- ordered Hf₀.₅Zr₀.₅SiO₄ (I4̄m2, tetragonal), neutral Zr on the Hf site, supercell of 48 atoms: HSE06@PBE computed largest energy gap near the Fermi level 6.957 eV, computed E_LUMO − E_HOMO 6.957 eV
- ScInAl₂O₆ (R3, rhombohedral): HSE06+D3(BJ) computed largest energy gap near the Fermi level 5.053 eV, computed E_LUMO − E_HOMO 5.053 eV
- ordered Rb₂S₀.₅Te₀.₅ (R3̄m, rhombohedral): HSE06@PBE computed largest energy gap near the Fermi level 2.519 eV, computed E_LUMO − E_HOMO 2.519 eV
- ordered GaSe₀.₅S₀.₅ (P3m1, trigonal), neutral Se on the S site (site 2 of 4), supercell of 48 atoms: r2SCAN+rVV10 computed largest energy gap near the Fermi level 1.446 eV, computed E_LUMO − E_HOMO 1.446 eV
- MgCdPI (P3m1, trigonal), neutral P on the I site, (0001) biaxial strain ε = -1% (indexed on the ordered crystal's axes), 36 atoms per cell: HSE03 (remark: doubtful) computed largest energy gap near the Fermi level 0.883 eV, net spin magnetic moment per cell 2 μ_B
- W4S5Se3 (P1), neutral Se-on-S antisite (site 5 of 5), 24-atom cell: HSE06@PBE computed largest energy gap near the Fermi level 1.301 eV, computed E_LUMO − E_HOMO 1.301 eV
- In₅GaN₆ (P3m1, trigonal), neutral vacancy on the N sublattice (site 6 of 6), supercell of 36 atoms: PBEsol computed largest energy gap near the Fermi level 0.237 eV, computed E_LUMO − E_HOMO 0.000 eV
- rock-salt magnesium sulfide (Fm3̄m, cubic), Sb dopant on a S site, substituted fraction x = 1/27: r2SCAN computed largest energy gap near the Fermi level 2.063 eV, computed E_LUMO − E_HOMO 0.000 eV
- B₂NP (Cm, monoclinic): r2SCANh computed largest energy gap near the Fermi level 1.595 eV, computed E_LUMO − E_HOMO 1.595 eV
- Pb₄CdTe₅ (I4/m, tetragonal), I dopant on a Te site (next to 2 Cd and 4 Pb), substituted fraction x = 1/20: r2SCAN computed largest energy gap near the Fermi level 0.346 eV, computed E_LUMO − E_HOMO 0.000 eV
- ordered W₀.₅Mo₀.₅Se₁.₅Te₀.₅ (P3m1, trigonal), neutral W on the Te site, supercell of 24 atoms: B3LYP (remark: doubtful) computed largest energy gap near the Fermi level 0.584 eV, computed E_LUMO − E_HOMO 0.584 eV
- Sc3In2AlN6 (Cm), neutral N vacancy (next to 4 In and 2 Sc), 36-atom cell: PBEsol computed largest energy gap near the Fermi level 0.781 eV, computed E_LUMO − E_HOMO 0.000 eV
- GeSi₂N₄ (P2₁/m, monoclinic), C dopant on a N site (site 2 of 4), dopant: C, 12.5%: optB86b-vdW computed largest energy gap near the Fermi level 2.067 eV, computed E_LUMO − E_HOMO 0.087 eV
- Ge₃N₄ (germanium nitride) (I4̄3d, cubic), O dopant on a N site, substituted fraction x = 1/16: PBE+D3 computed largest energy gap near the Fermi level 1.094 eV, computed E_LUMO − E_HOMO 0.000 eV
- LiSi₂N₃ (Cmc2₁, orthorhombic), Sb dopant on a Si site, substituted fraction x = 1/12: HSE06@PBE computed largest energy gap near the Fermi level 2.246 eV, computed E_LUMO − E_HOMO 1.345 eV, net spin magnetic moment per cell 1 μ_B, maximum local spin moment 0.151 μ_B; vs expt.: undoped LiSi2N3 (Cmc21): optical gap 6.4 eV (the energy of exciton creation, at an unstated temperature, by diffuse reflectance)
- ordered Mg₀.₅Zn₀.₅SiN₂ (Pc, monoclinic), neutral vacancy on the Mg sublattice, supercell of 32 atoms: HSE06 computed largest energy gap near the Fermi level 3.584 eV, computed E_LUMO − E_HOMO 0.192 eV, net spin magnetic moment per cell 2 μ_B, maximum local spin moment 0.467 μ_B
- AlVO₄ (aluminum vanadate) (I4̄m2, tetragonal), Hg dopant on an Al site, substituted fraction x = 1/5: PBE computed largest energy gap near the Fermi level 1.005 eV, computed E_LUMO − E_HOMO 0.000 eV
- KBe2BO3F2 (R32): r2SCAN+rVV10 computed largest energy gap near the Fermi level 6.721 eV, computed E_LUMO − E_HOMO 6.721 eV; vs expt.: optical gap 8.45 eV (UV absorption edge)
- Ge₅SiAsP₅, free-standing 2D crystal: PBE+D3(BJ) computed largest energy gap near the Fermi level 1.544 eV, computed E_LUMO − E_HOMO 1.544 eV
- GaAl5As6 (Pmm2): PBE computed largest energy gap near the Fermi level 1.433 eV, computed E_LUMO − E_HOMO 1.433 eV
- ordered W₀.₅Mo₀.₅Se₂ (Pmma, orthorhombic), neutral vacancy on the Se sublattice (next to 2 Mo and 1 W), supercell of 24 atoms: HSEsol computed largest energy gap near the Fermi level 0.781 eV, computed E_LUMO − E_HOMO 0.781 eV; vs expt.: W0.5Mo0.5Se2 (monolayer, P63/mmc): optical gap 1.57 eV (monolayer, 300 K, photoluminescence)
- HfSnGe2O8 (Cmm2), neutral Hf-on-Ge antisite (site 2 of 2), 24-atom cell: HSE06@PBE computed largest energy gap near the Fermi level 4.234 eV, computed E_LUMO − E_HOMO 4.234 eV
- ordered In₀.₅Al₁.₅O₃ (R3, rhombohedral), Zn dopant on an Al site (site 1 of 3), substituted fraction x = 1/12: r2SCAN computed largest energy gap near the Fermi level 3.710 eV, computed E_LUMO − E_HOMO 0.000 eV
- GeSi15 (Amm2): AM05 computed largest energy gap near the Fermi level 0.494 eV, computed E_LUMO − E_HOMO 0.494 eV